Simulation summary

ZrRuFeSi (F4̄3m, No. 216) by SevenNet-0 (machine-learned potential) (remark: without LO-TO splitting) => highest Γ-point phonon frequency 268 cm^-1
SnGeSi (C2/m) by HSE => computed band gap 0.50 eV
HfZrGe2O8 (I-4m2), +1.6% biaxial strain in the (100) plane by mTASK => computed smallest valence-to-conduction band gap at the same k-point 6.173 eV
CaPbTi₂O₆ (Pmm2, No. 25) by HSE => a-axis length 3.718 Å, cell parameter along the b axis 7.551 Å, ρ 5.554 g/cc, average distance from each atom to its closest neighbor 1.952 Å
Ba₂Ca₂P₂O (I4/mmm, No. 139), same cell size and shape as Ba₂Sr₂P₂O by PBE0 => computed band gap 2.05 eV
MgZrGa₆ (P4/mmm, No. 123) by r²SCAN => mean density of states in a window of roughly ±0.2 eV centred on E_F 0.328 states/eV per atom
Mg2HgCd3S3Te3 (P31m) by vdW-DF-C09 => direction-averaged hole mass m_h (harmonic mean) 0.264 m₀, modulus of rigidity (Hill average) 10.39 GPa, E_Hill 29.19 GPa, ω_max(Γ) of the simulation cell 361.6 cm^-1, Hill-averaged Poisson ratio 0.405, longitudinal sound speed in the polycrystalline material 3.553 km s⁻¹
Ba2Zn4AlGaPb2 (Amm2) by GGA-PBEsol => lowest optical phonon frequency at Γ (imaginary shown as negative) 15.17 cm^-1
Cs4Au2BiSb (Amm2) by GGA-PBEsol (remark: without LO-TO splitting) => highest Γ-point phonon frequency 168 cm^-1
Cd₂HgIn₃Sb₃S₃ (Cm, No. 8) by r²SCAN => ρ 5.555 g/cc, average distance from each atom to its closest neighbor 2.615 Å, a-axis length 7.713 Å, cell parameter along the b axis 13.38 Å, lattice parameter c 7.579 Å, interaxial angle β in the conventional cell 109.8 degrees
NbRu2Ni (P4/mmm) by AM05 => lowest optical phonon frequency at Γ (imaginary shown as negative) 162.8 cm^-1
FeGe2 (I4/mcm), +1.6% biaxial strain in the (110) plane by r²SCAN => lowest optical phonon frequency at Γ (imaginary shown as negative) 121.7 cm^-1
ZnIn₃PTe₂Se₂ (P1, No. 1) by GGA-PBEsol => computed band gap 0.67 eV
La₃CAs (Pm3̄m, No. 221) by PET-MAD-S 1.6 (machine-learned potential) => lowest optical phonon frequency at Γ (imaginary shown as negative) 26.02 cm^-1
AlSiP (R3m, No. 160) by GGA-PBEsol => cell volume per atom 20.4 Å^3/atom
AgBiOSe (P4/nmm, No. 129) by GGA-PBEsol (remark: doubtful) => total (electronic + ionic) dielectric constant 100.5
TaNbMn (Imma, No. 74) by PBEsol+SOC => net magnetic moment μ 0.21 Bohr magnetons per atom
Ni₆InSb (P6̄m2, No. 187) by DFT-LDA => cell volume per atom 12.1 Å^3/atom
Mg3Y6Cu2Ni (Cmmm), -0.5% biaxial strain in the (010) plane by GGA-PBEsol => cell volume per atom 23.1 Å^3/atom
rutile SnO2 (P42/mnm), +2.4% uniaxial strain along [100] by PET-OMat-S+D3(BJ) (machine-learned potential) => cell volume per atom 12.5 Å^3/atom [lab value: unstrained SnO2 (P42/mnm): volume = 11.92 Å³/atom (diffraction)]
Li₂CuBi (Cmcm, No. 63) by HSE (remark: doubtful) => computed band gap 0.21 eV
Zn₅Si (P6̄2m, No. 189), same cell size and shape as Cu₅Si by HISS+SOC => computed band gap 0.00 eV
Li₂ZnSiSe₄ (I4̄, No. 82), same cell size and shape as Li₂CdSiSe₄ by r²SCAN (remark: without LO-TO splitting) => highest Γ-point phonon frequency 399 cm^-1
Mg3Zn2O5 (C2/m), -0.75% biaxial strain in the (010) plane by r²SCAN => lowest optical phonon frequency at Γ (imaginary shown as negative) 141.8 cm^-1